DFT results

ordered GeS₀.₂₅Se₀.₇₅ in No. 8 by rev-vdW-DF2 → formation enthalpy -0.3 eV per atom
ordered NbAs₀.₅P₀.₅ in No. 44, uniaxial [010] strain of +3%, laterally clamped by PBEsol → electronic density of states near the Fermi level (within about 0.2 eV) 0.180 states/eV per atom, E_strained − E_unstrained 13.26 meV per atom, tension-positive uniaxial stress 8.841 GPa
magnesium metasilicate in No. 8 by MACE-MPA-0 (machine-learned potential) → atomic volume 11 Å³/atom [experimental value: MgSiO3 (Pbca): volume 10.39 Å³/atom (diffraction)]
La₃Si₂N₃O₄ in No. 71, (001) in-plane biaxial strain of +0.75% by vdW-DF-cx → hole effective mass (harmonic mean over directions) 1.693 m_e, E_strained − E_unstrained 1.179 meV per atom, mean biaxial stress (tension positive) 2.085 GPa
Ga₂AlSb₃ in No. 44 by PBEsol → polycrystalline shear modulus in the Voigt-Reuss-Hill approximation 30.44 GPa, Young's modulus E in the Hill approximation 76.59 GPa
ordered Hf₀.₂₅Zr₀.₇₅Se₂ in No. 215 by PBEsol (remark: doubtful) → hole effective mass (harmonic mean over directions) 0.325 m_e
IrCo3Si8 in R-3m, at 4 GPa by LDA → electronic density of states near the Fermi level (within about 0.4 eV) 0.331 states/eV per atom
ordered Zr₀.₂₅Ti₀.₇₅S₂ in No. 21 by LDA → electronic density of states near the Fermi level (within about 0.4 eV) 0.254 states/eV per atom
NbReSe₄ in No. 187 by PBE+D3(BJ) → formation enthalpy -0.5 eV per atom
ordered Mg₀.₅Cd₀.₅Cl₂, sheet by PBEsol → E_vac − E_VBM 7.9 eV
PbGa₄Te₇ in No. 164 by PBE+D3(BJ) → atomic volume 27 Å³/atom
Ba2SnTiSe6 in Pmm2 by PET-MAD-S 1.6 (machine-learned potential) → atomic volume 30 Å³/atom